First-principles data

HgAt (space group Fm-3m) was studied in r2SCAN, where its ρ$_{calc}$ equals 9.435 g/cc, its mean nearest-neighbour distance equals 3.306 Å, its length of lattice vector a equals 6.612 Å and its mean distance between the mercury site and the 6 closest atoms equals 3.306 Å.
Within PBEsol, Hf$_5$C$_4$O (space group R-3m) is found to have a c$_{33}$ of 430.5 GPa, a c$_{44}$ of 160.6 GPa, a Poisson's ratio ν$_H$ in the Hill approximation of 0.215, a v$_L$ (polycrystal) of 5.923 km/s, a S-wave velocity of the polycrystalline material of 3.568 km/s and an elastic Debye temperature θ$_D$ of 510.8 K.
ZrCoGe$_2$ (space group P4/nmm) was studied in SevenNet-0 (machine-learned potential), where its c$_{44}$ equals 43.11 GPa, its Poisson's ratio ν$_H$ in the Hill approximation equals 0.319, its v$_L$ (polycrystal) equals 4.505 km/s, its S-wave velocity of the polycrystalline material equals 2.324 km/s and its elastic Debye temperature θ$_D$ equals 307.3 K.
Within MACE-MPA-0 (machine-learned potential), Cr2TaMoC4 (space group Pmm2) (+0.75% uniaxial strain along [010]) is found to have an E$_{strained}$ − E$_{unstrained}$ of 0.841 meV/atom and a tension-positive uniaxial stress of 3.688 GPa.
CSe$_2$ (carbon diselenide) (space group P4$_2$/mnm) (at 2 GPa) was studied in HISS, where its calculated smallest valence-to-conduction band gap at the same k-point equals 2.785 eV.
LaCoGe$_3$ (space group I4mm) (-1% biaxial strain in the (001) plane) was studied in r2SCAN, where its N(E) within ~0.2 eV of E$_F$ equals 0.341 states/eV per atom, its E$_{strained}$ − E$_{unstrained}$ equals 2.565 meV/atom and its mean in-plane stress σ$_∥$ (positive = tensile) equals -2.159 GPa.
Pb$_5$CdSe$_3$Te$_3$ (space group P3m1) (-3% biaxial strain in the (11-20) plane) was studied in HSE06, where its lattice strain perpendicular to the (11-20) planes equals 3.412 %.
SnO (stannous oxide) (space group Pmn2$_1$) (+2.25% shear strain between [100] and [001]) was studied in HSE06+D3(BJ) (remark: doubtful), where its reciprocal of the direction-averaged inverse hole effective mass equals 0.662 m_0.
C6F8O4 (space group P-1) was studied in rVV10 (remark: doubtful), where its electron effective mass equals 5.25 m_0.
HfS$_2$O$_6$ (space group P-3m1) was studied in SevenNet-l3i5+D3(BJ) (machine-learned potential), where its volume per atom equals 15.4 Å^3/atom.
Within mBJ, CaBAsO$_5$ (space group P3$_1$21) is found to have a calculated electronic band gap of 5.53 eV.
Mg2Pt9Ir (space group P4/mmm) was studied in HSE06 (remark: doubtful), where its volume per atom equals 15.1 Å^3/atom.
HgMgSe2 (space group Cmc21) (on the lattice of CdMgSe2) was studied in r2SCAN, where its electron effective mass equals 0.23 m_0.
Within HSE06, Au$_5$Si$_3$ (space group P4/mmm) is found to have a N(E) within ~0.2 eV of E$_F$ of 0.337 states/eV per atom.
Ni2BiCuIn8 (space group P422) was studied in HSE06, where its N(E) within ~0.4 eV of E$_F$ equals 0.372 states/eV per atom.
ZrZnPbAl (space group Pmmm) (-2.4% biaxial strain in the (001) plane, other dimensions held) was studied in GAM (remark: doubtful), where its average electron speed at the Fermi level equals 5.921 10⁵ m/s.
TiSe$_2$ (titanium diselenide) (space group P6$_3$mc) (-1% biaxial strain in the (0001) plane) was studied in r2SCAN+D3(BJ), where its lattice strain perpendicular to the (0001) planes equals 0.531 %.
C2N2S4 (space group P21/c) was studied in r2SCAN+D3(BJ), where its calculated smallest valence-to-conduction band gap at the same k-point equals 3.023 eV.
Within HSE06, NaCuCdS$_2$ (space group P3m1) (at 3 GPa) is found to have a calculated electronic band gap of 1.39 eV.
AgF$_2$ (silver difluoride) (space group Cmce) (+1.5% biaxial strain in the (010) plane, other dimensions held) was studied in optB88-vdW, where its calculated electronic band gap equals 0.00 eV. Experiment gives unstrained AgF2 (alpha-AgF2, Pbca) a band gap of 2.2 eV (ceramic, spectroscopic ellipsometry).
PSF$_3$ (thiophosphoryl trifluoride) (space group Pmn2$_1$) (at 6 GPa) was studied in rev-vdW-DF2, where its electron effective mass equals 0.64 m_0.
Within PBEsol, NdNiAl$_2$ (space group Cmcm) (-1% uniaxial strain along [001]) is found to have a tension-positive uniaxial stress of -0.793 GPa.
Within r2SCAN, CoAlF₆ (space group R-3, #148) is found to have a N(E) within ~0.2 eV of E$_F$ of 0.643 states/eV per atom, a spin polarization near E$_F$ of -100 % and a largest local magnetic moment (spin contribution) of 3.260 μB.
Within PBE0-1/3, Ba4Au2BiP (space group Pmmm) is found to have a calculated electronic band gap of 1.10 eV.